Calculated properties

- MnBi2FeO6 (R-3): PBEsol density of states within about 0.2 eV of the Fermi level 0.393 states/eV per atom, spin polarisation near the Fermi level -98.43 %, largest spin moment on one atom 3.495 μB
- simple cubic As: r2SCAN volume 19.9 Å³/atom; vs observed: As (R-3m): volume 21.33 Å³/atom (78 K, diffraction)
- tetragonal Ti$_{3}$Co$_{4}$ (I4/mmm): PET-OMat-S (machine-learned potential) formation energy -0.18 eV/atom
- trigonal Cd$_{3}$S$_{2}$Te (P-3m1): r2SCAN volume 22.8 Å³/atom